Zr2HfTiO8 in Immm was studied in MACE-MPA-0 (machine-learned potential), where its average volume per atom equals 13 Å³ per atom.

Within rev-vdW-DF2, Pt3Se4Te2 in P3m1 is found to have an average volume per atom of 22 Å³ per atom.

the scandium aluminum gallium nitride Sc3AlGa2N6 in C2/m was studied in PET-OMAD-S (machine-learned potential), where its average volume per atom equals 10 Å³ per atom.

Within SevenNet-l3i5 (machine-learned potential), MgCrPCl in Pmm2 is found to have an average volume per atom of 23 Å³ per atom.

Experiment gives TlF (P4/nmm) a volume of 21.91 Å³/atom (diffraction). Within rev-vdW-DF2, thallium fluoride-I in P4/nmm is found to have an average volume per atom of 22 Å³ per atom.

the tungsten chromium molybdenum oxide W2CrMoO12 in Pmm2 was studied in MACE-MPA-0 (machine-learned potential), where its average volume per atom equals 14 Å³ per atom.

Within PBEsol, ordered Al0.5Ga0.5As in Cm is found to have an average volume per atom of 23 Å³ per atom.

In experiments on V (Im-3m), the volume is 13.78 Å³/atom (diffraction). Within PBEsol, body-centered cubic vanadium is found to have an average volume per atom of 13 Å³ per atom.

Hf3ZrN4 in R-3m was studied in PBEsol, where its average volume per atom equals 11 Å³ per atom.

Within r²SCAN, SbVO4 in I-4m2 (remark: not the ground state) is found to have an average volume per atom of 12 Å³ per atom.

Within CHGNet 0.3.0 (machine-learned potential), the silver titanium tungsten oxide Ag2TiWO6 in R3 is found to have an average volume per atom of 12 Å³ per atom.

Na2TaNbO6 in R3 was studied in revPBE, where its average volume per atom equals 13 Å³ per atom.

Ga3Al2As5 in Cm was studied in GFN1-xTB (tight binding), where its average volume per atom equals 23 Å³ per atom.

the nickel tin bromide NiSnBr6 in R3 was studied in rev-vdW-DF2, where its average volume per atom equals 28 Å³ per atom.

HfGeSi4N8 in P1 was studied in PBEsol, where its average volume per atom equals 11 Å³ per atom.

Experimentally, ZnTe (F-43m) has a volume of 28.22 Å³/atom (diffraction). sphalerite zinc telluride was studied in PBE, where its average volume per atom equals 29 Å³ per atom.

Within PBEsol, SrTe2O6 in Cmcm is found to have an average volume per atom of 14 Å³ per atom.

Within PBE, Al6PAs2Sb3 in Pm is found to have an average volume per atom of 26 Å³ per atom.

the titanium platinum silicide TiPtSi2 in Pmn21 was studied in PET-OMat-S (machine-learned potential), where its average volume per atom equals 15 Å³ per atom.

Within PET-MAD-S 1.6 (machine-learned potential), In2GaN2As in P3m1 is found to have an average volume per atom of 18 Å³ per atom.

CuAsN2 in I-42d was studied in LDA, where its average volume per atom equals 11 Å³ per atom.

Within rVV10, SnBiSbSe4 in R3m is found to have an average volume per atom of 29 Å³ per atom.

Measurements on PtGe (Pnma) find a volume of 16.14 Å³/atom (diffraction). MnP-type platinum monogermanide in Pnma was studied in PBEsol, where its average volume per atom equals 16 Å³ per atom.

Within MACE-MPA-0 (machine-learned potential), LiZn3 in P63/mmc is found to have an average volume per atom of 14 Å³ per atom.